Computed values

DFT-r2SCAN run on Ba4Bi2Cd2O10(O2) (Cm) finished: calculated energy gap = 0.9 eV
r²SCAN+rVV10 run on Zn5(NH3)2(NO3)2(OH)8 (C2/m) finished: calculated energy gap = 3.3 eV
DFT-r2SCAN run on ErHg2In (Fm-3m) finished: intrinsic resistivity at 300 K = 28 micro-ohm cm
Boltzmann equation in r²SCAN+rVV10 run on AlSiS3 (R-3), temperature: 300 finished: r²SCAN+rVV10 κl,avg at T = 300 K = 13.4 W/m·K, smallest principal value of the lattice thermal conductivity tensor at 300 K from the Boltzmann transport equation with r²SCAN = 2.69 W/m·K, r2SCAN Boltzmann-transport lattice thermal conductivity anisotropy (highest/lowest direction) at 300 K = 6.95, r2SCAN Boltzmann-equation mean phonon linewidth relative to frequency at 300 K = 1.11 %, r2SCAN BTE coherent share of κ_lat at 300 K = 1.83 %
r²SCAN+rVV10 run on Ba2YSb3Te8 (P21/m) finished: E_form = -1.0 eV/atom
DFT-r2SCAN run on (001)-oriented cristobalite-type phosphorus oxynitride surface (I212121) finished: specific surface energy = 1.4 J/m2
DFT-r2SCAN run on LiBaGaP2 (I-4m2) finished: incompressibility = 56 GPa
DFT-HSE06 run on ditellurium pentoxide (P21/c) finished: highest principal lattice thermal conductivity at 300 K from the Peierls–Boltzmann equation with the HSE06 hybrid functional = 7.77 W/m·K
perturbation theory (r²SCAN) run on NaAgIn2Se4 (P2/m) finished: ε∞ used in AMSET = 11.0
r²SCAN+U run on YTi2O5 (Pmn21) finished: calculated energy gap = 0.9 eV
r²SCAN+U run on MnTiSiO5 (C2/c) finished: E_form = -2.9 eV/atom
r²SCAN+rVV10 run on 2H-molybdenum disulfide (P63/mmc) finished: V/N = 18 A^3/atom [measured: volume 17.73 Å³/atom (diffraction)]